Computed values

At the r2SCAN level, α-Li3N shows an ε_s of 9.8. Experiment gives it a static permittivity of 6 (along c, infrared reflectivity).

According to PBEsol, In7AlP8 (space group Amm2, no. 38) (remark: doubtful) has an ε_s of 13.6.

At the PBEsol level, SbO2 (space group C2/c) (on the lattice of BiO2) shows an ε_s of 28.3. As measured, unstrained SbO2 (Pna21) has a static permittivity of 10.1 (at about 2 MHz).

According to PBEsol, rock salt CsCl (space group Fm-3m, no. 225) has an ε_s of 6.0. In experiments on CsCl (Pm-3m), the static permittivity is 7.2.

At the PBEsol level, NaBrF2 (space group R-3m, no. 166) shows an ε_s of 6.2.

According to PBEsol, Li2CP2 (space group I4/mmm) (remark: doubtful) has an ε_s of 14.1.

At the PBEsol level, GaAl4Sb2As3 (space group I-4m2, no. 119) (remark: doubtful) shows an ε_s of 13.8.

According to PBEsol, PbTeWO6 (space group P3, no. 143) has an ε_s of 34.9.